{"compound": "ScInGaN3", "space_group": "Cm", "method": "r2SCAN", "unit-cell parameter a [angstrom]": 12.29, "lattice parameter b [angstrom]": 3.404, "lattice constant c [angstrom]": 8.096}
{"compound": "Ca2Rh3CuSb4", "space_group": "C222, no. 21", "system": "substitutional Cd on the Ca site (Cd_Ca), 1/6 substitution", "method": "r2SCAN", "unit-cell parameter a [angstrom]": 6.376, "lattice parameter b [angstrom]": 6.370, "lattice constant c [angstrom]": 10.57, "average nearest-neighbor distance at the 18-coordinate dopant site [angstrom]": 3.553, "change in average atomic volume [%]": 0.252}
{"compound": "Ag2CuPTe4", "space_group": "I-4, no. 82", "method": "r2SCAN", "unit-cell parameter a [angstrom]": 6.309, "lattice constant c [angstrom]": 11.55}
{"compound": "Sr2MgIr4Sb3", "space_group": "P-4m2, no. 115", "method": "r2SCAN", "unit-cell parameter a [angstrom]": 4.382, "lattice constant c [angstrom]": 11.15}
{"compound": "NbMoSe4", "space_group": "Pmma, no. 51", "method": "r²SCAN+D3(BJ)", "unit-cell parameter a [angstrom]": 12.85, "lattice parameter b [angstrom]": 3.382, "lattice constant c [angstrom]": 5.860, "density ρ [g/cm^3]": 6.584, "mean nearest-neighbour distance [angstrom]": 2.545, "Mo–neighbour distance averaged over the 6 closest atoms [angstrom]": 2.543}
{"compound": "Cd2HgZn3Se6", "space_group": "P3m1, no. 156", "method": "r2SCAN", "unit-cell parameter a [angstrom]": 4.157, "lattice constant c [angstrom]": 20.71}
{"compound": "ZnN6", "space_group": "C2, no. 5", "system": "substitutional Bi on the Zn site (Bi_Zn), 1/6 substitution", "method": "r2SCAN", "unit-cell parameter a [angstrom]": 11.32, "lattice parameter b [angstrom]": 5.754, "lattice constant c [angstrom]": 7.440, "average nearest-neighbor distance at the 4-coordinate dopant site [angstrom]": 2.489, "change in average atomic volume [%]": 4.947}
{"compound": "ScNi2P2", "space_group": "P-3m1, no. 164", "system": "substitutional Ta on the Sc site (Ta_Sc), 1/6 substitution", "method": "r2SCAN", "unit-cell parameter a [angstrom]": 3.689, "lattice constant c [angstrom]": 5.996, "average nearest-neighbor distance at the 6-coordinate dopant site [angstrom]": 2.600, "change in average atomic volume [%]": -1.363}
{"compound": "BeCdO2", "space_group": "I-42d, no. 122", "method": "HSE06", "unit-cell parameter a [angstrom]": 4.624, "lattice constant c [angstrom]": 7.748, "density ρ [g/cm^3]": 6.151, "mean nearest-neighbour distance [angstrom]": 1.799, "minimum distance between any two atoms [angstrom]": 1.664}
{"compound": "Ta4ZnC2P", "space_group": "P-6m2, no. 187", "system": "substitutional B on the C site (B_C), 1/8 substitution", "method": "r2SCAN", "unit-cell parameter a [angstrom]": 3.221, "lattice constant c [angstrom]": 12.45, "average nearest-neighbor distance at the 6-coordinate dopant site [angstrom]": 2.224, "change in average atomic volume [%]": 0.516}
{"compound": "Nb4N5", "space_group": "I4/m, no. 87", "method": "r2SCAN", "unit-cell parameter a [angstrom]": 6.878, "lattice constant c [angstrom]": 4.282, "observed": "a = 6.853, c = 4.27 Å (powder)"}
{"compound": "MnFe3Co4Ni8", "space_group": "Pmm2, no. 25", "system": "substitutional Cu on the Ni site (Cu_Ni) (site 1 of 8), 12.5% Cu substitution", "method": "PBEsol", "unit-cell parameter a [angstrom]": 3.472, "lattice parameter b [angstrom]": 3.543, "lattice constant c [angstrom]": 13.94, "average nearest-neighbor distance at the 12-coordinate dopant site [angstrom]": 2.499, "change in average atomic volume [%]": 0.664}
{"compound": "Na2InGaSe4", "space_group": "I-4", "method": "HSE06", "unit-cell parameter a [angstrom]": 6.644, "lattice constant c [angstrom]": 10.44, "density ρ [g/cm^3]": 3.937, "mean nearest-neighbour distance [angstrom]": 2.558, "minimum distance between any two atoms [angstrom]": 2.415}
{"compound": "NaSrGaF6", "space_group": "P312, no. 149", "system": "substitutional O on the F site (O_F), 16.7% O substitution", "method": "HSE06", "unit-cell parameter a [angstrom]": 5.554, "lattice constant c [angstrom]": 5.115, "average distance from the dopant atom to the nearest neighboring atom [angstrom]": 1.927, "change in average atomic volume [%]": 2.364}
{"compound": "Na3TaS4 (sodium tetrathiotantalate)", "space_group": "I-42m, no. 121", "system": "substitutional Ca on the Na site (Ca_Na) (site 1 of 2), 1/15 substitution", "method": "r2SCAN", "unit-cell parameter a [angstrom]": 6.155, "lattice constant c [angstrom]": 11.85, "average nearest-neighbor distance at the 4-coordinate dopant site [angstrom]": 2.749, "change in average atomic volume [%]": -0.146}
{"compound": "PdNi5Se8", "space_group": "F-43m, no. 216", "method": "r2SCAN", "unit-cell parameter a [angstrom]": 10.04, "density ρ [g/cm^3]": 6.769, "mean nearest-neighbour distance [angstrom]": 2.365, "Se–neighbour distance averaged over the 4 closest atoms [angstrom]": 2.395}